Simulation summary

We ran r2SCAN+D3(BJ) on WMo3S6Se2 (Cm) (at 1.5 GPa) and found that its volume is 18.0 Å³/atom.
We ran PBE on rhombohedral ScBN2 (R3m) and found that its volume is 10.1 Å³/atom.
When cubic Rb2YAuCl6 (Fm-3m) is calculated with SevenNet-0 (machine-learned potential), the volume is 31.3 Å³/atom.
We ran PBE0@PBE on Ga2Al4As3Sb3 (Cm) (+4.5% shear strain between [100] and [010]) and found that its calculated smallest direct gap is 1.532 eV.
We ran GW (G₀W₀@PBE) on orthorhombic ZnGeO2 (Cmc21) and found that its calculated smallest direct gap is 2.938 eV.
When cubic Au3Cu (Pm-3m) (+1% uniaxial strain along [001]) is calculated with LDA (remark: doubtful), the density of states within about 0.2 eV of the Fermi level is 0.309 states/eV per atom.
When SiGe (P63mc) (+1.5% shear strain between [11-20] and [1-100]) is calculated with Tersoff (force field), the energy relative to the unstrained cell is 0.835 meV/atom and the shear stress is 0.835 GPa.
We ran RPBE on tetragonal Ba2TiTaO6 (P4/mmm) (+2% biaxial strain in the (001) plane, other dimensions held) and found that its calculated band gap is 0.00 eV.
We ran WC on cubic AgCuCoSn (F-43m) (at 2.5 GPa) (remark: doubtful) and found that its net magnetic moment is 0.11 μB/atom.
We ran r2SCAN on Zr3Ni3Sb4 (I-43d) and found that its lattice constant a is 9.093 Å, its density is 8.277 g/cm³, its mean distance to the nearest neighbour is 2.608 Å, its shortest distance from Zr to its first shell of neighbours is 2.784 Å and its longest distance from Zr to its first shell of neighbours is 3.168 Å. Experiment gives it a = 9.062 Å (295 K, diffraction).
We ran PET-MAD-S 1.6 (machine-learned potential) on D023-ZrGa3 (I4/mmm) and found that its formation energy is -0.52 eV/atom.
When CdBi4Te7 (P-3m1) is calculated with LDA (remark: doubtful: the gap is so narrow that the bands may be inverted), the mean electron effective mass is 0.08 m_e.
We ran PBEsol on monoclinic CoPdNi2Ge4 (Pm) (-0.75% uniaxial strain along [100]) and found that its longest distance from Pd to its first shell of neighbours is 2.835 Å and its mean transverse strain is 0.338 %.
When FeCo3PdNi3 (P-4m2) (+2.4% uniaxial strain along [001]) is calculated with LDA, the density of states within about 0.2 eV of the Fermi level is 1.176 states/eV per atom, the spin polarisation near the Fermi level is -65.84 % and the largest spin moment on one atom is 2.521 μB.
When rhombohedral BeCd3S3Se (R3m) is calculated with PET-OMAD-S (machine-learned potential), the formation energy is -0.61 eV/atom.
When rhombohedral perovskite CsGeBr3 is calculated with PBEsol, the hole mass (harmonic mean over directions) is 0.052 m_e.
When orthorhombic Ge2Si (Imm2) is calculated with GFN1-xTB (tight binding), the calculated band gap is 0.30 eV.
We ran PET-MAD-S 1.6 (machine-learned potential) on tetragonal SnCd2F6 (I4/mmm) and found that its volume is 14.0 Å³/atom.
We ran PBE on tetragonal PbCuPF (P4/mmm) and found that its bulk modulus is 54 GPa.
When BaSrRuO4 (I4mm) (-4.5% biaxial strain in the (001) plane) is calculated with SevenNet-0 (machine-learned potential), the energy relative to the unstrained cell is 33.85 meV/atom and the mean in-plane stress, positive in tension is -9.434 GPa.
When a sheet of GeSb2Te4 is calculated with LDA (remark: doubtful), the electron affinity is 4.36 eV.
When hexagonal TaCu5 (P6322) is calculated with PET-MAD-S 1.6 (machine-learned potential), the volume is 12.7 Å³/atom.
We ran PBE+D3 on rhombohedral ordered Ge0.75Si0.25O2 (R-3) (-1.6% uniaxial strain along [1-100]) and found that its hole mass (harmonic mean over directions) is 0.828 m_e.
We ran PBE on orthorhombic TiFe3Co2 (Cmmm) (remark: doubtful) and found that its longest distance from Co to its first shell of neighbours is 2.951 Å.